Calculated properties

compound, space group, theory, volume [Å3/atom], observed
cubic perovskite cesium cadmium bromide, Pm3̄m, PET-OMat-S+D3(BJ) (machine-learned potential), 34, volume 30.28 Å³/atom (diffraction)